Q: What does r2SCAN+D3(BJ) give for trigonal NbZrHf2S8 [P3m1] (uniaxial strain ∥ [1-100]: -0.8%)?
A: The DOS within ~0.4 eV of EF is 0.213 states/eV per atom, the strain-induced change in total energy is 0.673 meV/atom and the uniaxial normal stress (compression negative) is -1.167 GPa.

Task: estimate the MS1 result for K2CdCl4 [C2/m].
Answer: electron effective mass m* 0.50 m0

Task: estimate the DFT-PBEsol result for cubic TiCoRuNb [F-43m] (remark: not the ground state).
Answer: elastic modulus C12 185.5 GPa, elastic modulus C44 78.40 GPa, maximum atom-resolved spin moment 1.163 μ_B, Poisson's ratio (Voigt–Reuss–Hill average) 0.365, polycrystalline longitudinal elastic wave velocity vl 5.885 km s⁻¹ and transverse elastic wave velocity in the polycrystal 2.716 km s⁻¹

Q: What does DFT-HSE06 give for monoclinic HfGa2MgN4 [P2/m] (same cell size and shape as MgSc2HfN4)?
A: The strong-absorption onset (α = 10 μm⁻¹) is 3.728 eV, the reflectivity at 589 nm is 22.64 %, the n(589 nm) is 2.815, the extinction coefficient κ (λ = 589 nm) is 0.000, the n(193 nm) is 2.413 and the extinction coefficient κ (λ = 193 nm) is 1.694.

Q: What does DFT-HSE06 give for hexagonal SnPtU [P-62m]?
A: The net spin moment is 1.04 μB per atom.

Q: What does revPBE0 give for orthorhombic InAl4P2Sb3 [Imm2] (uniaxial strain ∥ [001]: +0.75%)?
A: The calculated min. direct gap is 2.178 eV.

Q: What does DFT-HSE06 give for wolframite-type MoNiO4?
A: The calculated band-gap energy is 3.10 eV.
In the lab, it shows a band gap of 1.7 eV (polycrystal, 295 K, optical reflectance edge).

Task: estimate the DFT-r2SCAN result for tetragonal Tl2PBi [I-42d] (applied [001]–[110] shear of +3%).
Answer: mean NN distance 2.723 Å, shortest bond length from Tl to its first coordination sphere 2.644 Å and largest Tl–ligand distance in the first coordination shell 2.985 Å

Q: What does MACE-MPA-0 (machine-learned potential) give for hexagonal Zr5Ge [P-62m]?
A: The ΔEf is -0.17 eV atom⁻¹.

Q: What does DFT-PBEsol give for rhombohedral Al4InAs4Sb [R3m] ((0001) plane strained biaxially by +0.5%)?
A: The V/N is 25.3 A^3/atom.

Task: estimate the PET-OMAD-S (machine-learned potential) result for monoclinic Pb4Si7C [Pm].
Answer: wavenumber of the lowest-lying optical phonon at the Brillouin zone centre (negative if imaginary) 15.79 cm-1

Q: What does DFT-PBEsol give for tetragonal CoNi3Mn [I4mm]?
A: The net spin moment is 1.37 μB per atom.

Q: What does DFT-r2SCAN give for Ta11Cr [Cmmm] (-0.8% biaxial strain in the (100) plane)?
A: The largest Cr–ligand distance in the first coordination shell is 2.811 Å and the (100) out-of-plane strain is 0.970 %.

Q: What does DFT-r2SCAN give for tetragonal Au3Li2Ce [P4/mmm]?
A: The DOS within ~0.2 eV of EF is 0.993 states/eV per atom.

Task: estimate the DFT-HSE06 result for Cr2ZrS4 [C2/m] (spins alternating (001) planes).
Answer: calculated band-gap energy 0.00 eV

Task: estimate the SevenNet-l3i5 (machine-learned potential) result for BaSrIrO4 [Cmmm].
Answer: V/N 15.1 A^3/atom

Q: What does DFT-r2SCAN give for orthorhombic CuCo2Zn2O5 [Amm2] (remark: doubtful: the average over energy may be far from the value at the Fermi level itself, and can even change the other way)?
A: The DOS within ~0.2 eV of EF is 0.331 states/eV per atom.

Task: estimate the OFR2 result for rhombohedral Al3InPSb3 [R3m].
Answer: V/N 28.1 A^3/atom

Q: What does DFT-PBEsol give for hexagonal CoPu2 [P-62m] ((0001) plane strained biaxially by +2.4%)?
A: The (0001) out-of-plane strain is -4.330 %.

Q: What does rev-vdW-DF2 give for monoclinic Sn4Mg3GeO8 [Pm] (pressure: 3 GPa)?
A: The a is 6.145 Å, the length of lattice vector b is 3.364 Å, the unit-cell parameter c is 11.80 Å, the volumetric mass density is 5.101 g/cm³, the mean NN distance is 2.029 Å and the shortest bond length from Mg to its first coordination sphere is 1.926 Å.

Q: What does optPBE-vdW give for rhombohedral Zn4CdS2Se3 [R3m]?
A: The harmonic average of the effective mass of holes over crystal directions is 0.261 m0.

Q: What does MACE-MPA-0 (machine-learned potential) give for rhombohedral UY6O12 [R-3]?
A: The ΔEf is -3.70 eV atom⁻¹.

Q: What does rSCAN give for tetragonal Rh4Cr [I4/m] ((001) plane strained biaxially by -3%)?
A: The calculated band-gap energy is 0.00 eV.

Task: estimate the DFT-HSE06 result for monoclinic Fe2K6O5 [Cm] (uniaxial strain ∥ [001]: +0.8%).
Answer: V/N 20.4 A^3/atom

Task: estimate the DFT-PBEsol result for cubic AlIrZrSr [F-43m].
Answer: wavenumber of the lowest-lying optical phonon at the Brillouin zone centre (negative if imaginary) 113.0 cm-1 and optical anisotropy Δn (ne − no) 0.000

Q: What does DFT-HSE06 give for β-TaNO [P21/c] (+2.25% shear strain between [001] and [010])?
A: The calculated band-gap energy is 3.18 eV.
In the lab, unstrained TaNO (P21/c) shows a band gap of 2.4 eV.

Task: estimate the DFT-PBEsol result for tetragonal Cu2SrO2 [I41/amd] (uniaxial strain ∥ [110]: +2.25%).
Answer: electron effective mass m* 0.33 m0

Task: estimate the DFT-r2SCAN result for monoclinic PbGeAs2O8 [C2/m].
Answer: incompressibility 76 GPa

Q: What does DFT-HSE06 give for monoclinic Zn2CdMg3Se6 [Cm]?
A: The ΔEf is -1.11 eV atom⁻¹.

Q: What does rSCAN give for cubic AlBaBr6 [Fm-3m]?
A: The DOS within ~0.2 eV of EF is 1.345 states/eV per atom.

Task: estimate the PBEsol+SOC result for tetragonal AlZn7Na2 [P-4m2].
Answer: DOS within ~0.2 eV of EF 0.441 states/eV per atom

Q: What does DFT-r2SCAN give for monoclinic Sn2Pb2S3Te [Cm]?
A: The strong-absorption onset (α = 10 μm⁻¹) is 1.395 eV, the reflectivity at 589 nm is 50.27 %, the n(589 nm) is 5.085, the extinction coefficient κ (λ = 589 nm) is 1.968, the n(193 nm) is 1.069 and the extinction coefficient κ (λ = 193 nm) is 1.793.